DFT results

compound & symmetry & case & lab value & theory & volume [Å³/atom] \\
\hline
trigonal magnesium cadmium telluride MgCd₃Te₄ & P3m1, trigonal & +2% [11̄00] uniaxial strain & - & r2SCAN & 35.1 \\
tetragonal MoRh₆Al intermetallic & P4/mmm, tetragonal & - & - & HSE06 & 13.6 \\
orthorhombic niobium boride Nb₃B₄ & Immm, orthorhombic & (100) plane strained biaxially by -1.6% & unstrained Nb3B4 (Immm): volume 10.97 Å³/atom (diffraction) & PBEsol & 10.0 \\
tetragonal Sb₂Se & P4/nmm, tetragonal & - & - & SCAN+rVV10 & 26.9 \\
BaSrSc2Se6 & Cm & - & - & MACE-MPA-0+D3(BJ) (machine-learned potential) & 28.1 \\
orthorhombic Sr₂MgCu intermetallic & Cmmm, orthorhombic & - & - & HSE06 & 32.4 \\
orthorhombic scandium disilicide (ScSi₂) & Cmcm, orthorhombic & - & ScSi2 (P6/mmm): volume 14.97 Å³/atom (diffraction) & PET-OMAD-S (machine-learned potential) & 16.2 \\
Ga7NP3Sb3 & R3m & - & - & r2SCAN & 22.5 \\